First-principles data

## lithium manganese(III) oxide (LiMnO2) [Pmmn]
r2SCAN+U results
E_f: -2.2 eV atom⁻¹
experiment: formation enthalpy = -839.4 kJ/mol (powder, 300 K)

## LiIrS2 [P-3m1]
evGW0 from r2SCAN results
smallest direct gap from eigenvalue self-consistent GW0: 2.26 eV

## Li2NiCoO4 [P2/m]
r²SCAN results
remark: the magnetic order is undecided
magnetic moment: 0.1 μ_B/atom

## Li7N2Cl [C2/c]
r²SCAN results
magnetic moment: 0.0 μ_B/atom

## CaCdZn [Pnma]
r²SCAN results
magnetic moment: 0.0 μ_B/atom

## Sb2O3 [P21]
HSE results
computed smallest valence-to-conduction band separation at the same k-point: 3.91 eV
experiment: Sb2O3 (Pccn): optical gap = 3.32 eV (taking the transition as direct, at an unstated temperature, by diffuse reflectance, on a powder)

## ZnMn3Se4 [Pmn2_1]
r²SCAN results
volume per atom: 24 Å³ per atom

## HfPtCu [Cmcm]
r²SCAN results
E_f: -0.8 eV atom⁻¹

## Pd4Sn7Bi [R3m]
r²SCAN results
mass density: 8.75 g cm⁻³
decomposition energy ΔE_d (compound minus competing phases): 28 meV atom⁻¹
cohesive energy (E_coh): 3.77 eV atom⁻¹
DOS at the Fermi level: 0.35 per eV per atom

## lanthanum hexaboride (LaB6) [Pm-3m]
r²SCAN results
magnetic moment: 0.0 μ_B/atom

## CsNaThF6 [Cc]
r²SCAN results
E_f: -3.8 eV atom⁻¹

## cesium manganese chloride (CsMnCl3) [R-3m]
r²SCAN results
mass density: 3.50 g cm⁻³
decomposition energy ΔE_d (compound minus competing phases): -23 meV atom⁻¹
cohesive energy (E_coh): 3.52 eV atom⁻¹
experiment: density = 3.48 g/cm³ (CsMnCl3 I (rhombohedral, 9-layer), immersion)